First-principles data

According to r²SCAN, yttrium-site scandium (next to 6 Te) in Y₅PtTe₄ in Fmmm (substituted fraction x = 1/15) (remark: doubtful: the cell, or its vacuum, may be too small for this result) has a mean distance between the dopant and its 6 nearest neighbours of 3.038 Å.
According to GGA-PBEsol, V5CrPd2 in P-4m2 has a bulk modulus B0 of 202 GPa.
At the HSE level, ZrTi3Pd12 in P-3m1 shows a formation enthalpy of -0.8 eV atom⁻¹.
According to r²SCAN, a (001) film of dysprosium monoselenide (thickness ≈ 12 Å) (remark: doubtful: the cells may be in different spin or electronic states, so their differences needn't come from the stated change) has an electronic density of states near the Fermi level (within about 0.2 eV) of 2.328 states/eV per atom, a spin polarization near the Fermi level of -84.84 % and a highest spin moment of any atom of 4.586 μ_B.
According to GGA-PBEsol, Sr5Ta2Sb2O15 in P3m1 has a formation enthalpy of -2.7 eV atom⁻¹.
At the HSE level, ordered Co₂Si₀.₅Ge₀.₅ in Pmn2₁ (remark: doubtful: the cells may be in different spin or electronic states, so their differences needn't come from the stated change) shows a net spin moment of 0.6 μB per atom.
According to GGA-PBEsol, neutral interstitial hydrogen in PbAl₂TiO₆ in C2/c (40-atom supercell, elemental reference states) has a defect formation enthalpy ΔHf of 1.3 eV.
According to GGA-PBEsol, the (100) face of Tb₂B₂C₃ in Cmmm (6.6 Å thick layer) has an electronic density of states near the Fermi level (within about 0.2 eV) of 2.174 states/eV per atom, a spin polarization near the Fermi level of -82.43 % and a highest spin moment of any atom of 5.902 μ_B.
According to OFR2, silicon-site aluminum in LaV₂Si₂C in P4/mmm (substituted fraction x = 1/8) has an electronic density of states near the Fermi level (within about 0.4 eV) of 0.634 states/eV per atom.
At the SG4 level, germanium-site gallium in Pd₆Cu₂Ge in C2/m (substituted fraction x = 1/4) (remark: doubtful: it includes the strain energy of another functional's geometry) shows an energy of substitution of -0.2 eV.
According to HSE, the (100) face of BaSrCdPBi in Cmc2₁ (9.2 Å thick layer) has a VBM depth below vacuum of 3.6 eV.
At the HSE level, the (100) face of CoNbGe₂ in P4/nmm (7.4 Å thick layer) (remark: doubtful: it includes the strain energy of another functional's geometry) shows an E_surf of 2.0 J/m2.
According to r²SCAN, the (010) face of Ge₃C in Imm2 (11.8 Å thick layer) has an E_surf of 0.1 J/m2.
According to HSE12s, the (112̄0) face of Ta₂VO₆ in P3̄1m (10.3 Å thick layer) has a highest spin moment of any atom of 2.664 μ_B.
At the r²SCAN level, the (100) face of TaZn₈ in I4/mmm (12.3 Å thick layer) shows an E_surf of 0.9 J/m2.
At the rMS-RPBEl level, the (001) face of CrAl₁₂ in Im3̄ (7.5 Å thick layer) (remark: doubtful: it includes the strain energy of another functional's geometry) shows an E_surf of 1.1 J/m2.
At the r²SCAN level, the (101) surface of La2SbO2 in I4/mmm (7.7 Å film) (remark: doubtful: the cells may differ in a second way, such as a distortion that only some of them made, so their differences needn't come from the stated change) shows a WF of 1.7 eV.
At the BEEF-vdW level, ZrNbSn₂Te₂Se₆ in Pm shows an electronic density of states near the Fermi level (within about 0.4 eV) of 0.305 states/eV per atom.
At the PET-OMat-S (machine-learned potential) level, V₃B₂ in P4/mbm shows an atomic volume of 10 A^3/atom. In the lab, it shows a volume of 10.02 Å³/atom (diffraction).
At the r²SCAN level, a neutral potassium vacancy in K₃TeH in Pm3̄m (40-site supercell) shows a mean outward displacement of first-shell atoms from the defect site of 0.102 Å and a max. displacement of host atoms of 0.225 Å.
According to HSE06+D3, aluminium oxychloride in Pca2₁ has a computed E_gap of 5.7 eV.
According to GGA-PBEsol, the (110) face of tetragonal silver thiogallate (8.0 Å thick layer) has an E_surf of 0.4 J/m2.
According to r²SCAN, the (112̄0) face of CsSnSbBr₆ in P312 (11.2 Å thick layer) has a computed E_gap of 2.5 eV.
At the HISS level, the (0001) face of Fr₃As in P6₃/mmc (5.7 Å thick layer) shows a computed Eg^dir of 0.640 eV.